IKO$_6$Pt (P312), +0.75% equibiaxial strain in (11$\bar{2}$0) by DFT-LDA → V/N 15.1 Å3/atom
Au$_2$CoO$_2$S$_2$Sr$_2$ (I4/mmm) by vdW-DF → V/N 18.2 Å3/atom
As$_2$Sr$_2$Zn (P3m1) by DFT (PBEsol) → V/N 28.7 Å3/atom
Cu$_4$Pd (I4/m) by MS-B86bl → V/N 12.2 Å3/atom [experiment: Cu4Pd (P42/m): volume 12.44 Å³/atom (diffraction)]
tin ditelluride (I4/mmm) by DFT-LDA → V/N 30.0 Å3/atom
CoF$_6$Ir (R$\bar{3}$), pressure: 3 GPa by HSE06 hybrid DFT → V/N 12.2 Å3/atom
AlGaN$_6$Sc$_4$ (Amm2) by PET-OMat-S (machine-learned potential) → V/N 10.9 Å3/atom
ordered Ba$_{0.5}$Ca$_{0.5}$Ag$_2$Si$_2$ (Cmmm) by rMS-RPBEl → V/N 20.5 Å3/atom
argon (Pm$\bar{3}$n), pressure: 1.5 GPa by vdW-DF2 → V/N 31.0 Å3/atom
BiCsTe$_2$ (R3m) by vdW-DF3-opt1 → V/N 39.9 Å3/atom
ordered Cd$_{0.2}$Hg$_{0.8}$Se$_{0.8}$Te$_{0.2}$ (Imm2) by HSE06 hybrid DFT → V/N 30.6 Å3/atom
AsBiSb$_2$Y$_4$ (Cmmm), -2.4% equibiaxial strain in (001) by optB88-vdW → V/N 28.3 Å3/atom
Ba$_3$Mn$_2$S$_6$ (I4/mmm) by optPBE-vdW → V/N 25.6 Å3/atom
AlF$_6$Sc (Fm$\bar{3}$m) by TM → V/N 14.0 Å3/atom
NbNiPt (C2/c) by N12 → V/N 14.3 Å3/atom
In6WO12 (R-3), +1.5% biaxial strain in the (0001) plane by DFT (PBEsol) → V/N 12.5 Å3/atom [experiment: unstrained In6WO12 (R-3): volume 12.19 Å³/atom (diffraction)]
lithium niobite (P6$_3$/mmc), uniaxial strain ε = -2% along [11$\bar{2}$0] by PET-OMat-S+D3(BJ) (machine-learned potential) → V/N 9.4 Å3/atom [experiment: unstrained LiNbO2 (P63/mmc): volume 9.66 Å³/atom (diffraction)]
ordered Mg$_{0.25}$Cd$_{0.75}$Se$_{0.25}$Te$_{0.75}$ (P3m1), uniaxial strain ε = -0.75% along [11$\bar{2}$0] by PET-MAD-S 1.6 (machine-learned potential) → V/N 33.2 Å3/atom
GeLi$_2$S$_2$Se$_2$Sr (C2), +1% equibiaxial strain in (001) by rev-vdW-DF2 → V/N 23.0 Å3/atom
BeTe$_2$Zn (P$\bar{4}$m2), uniaxial strain ε = +0.8% along [110] by PET-OMat-S (machine-learned potential) → V/N 26.1 Å3/atom
ordered K$_{0.5}$Na$_{0.5}$AuSe (Amm2) by DFT (PBEsol) → V/N 27.2 Å3/atom
BaIn$_2$Se$_4$ (I422) by MACE-MPA-0 (machine-learned potential) → V/N 32.9 Å3/atom
HfTe (P-6m2) by GAM (remark: doubtful: it relaxed to a cell whose proportions differ from the given one's by over 8%) → V/N 22.9 Å3/atom
Sc3GaN4 (Pmmn) by r2SCAN meta-GGA → V/N 10.9 Å3/atom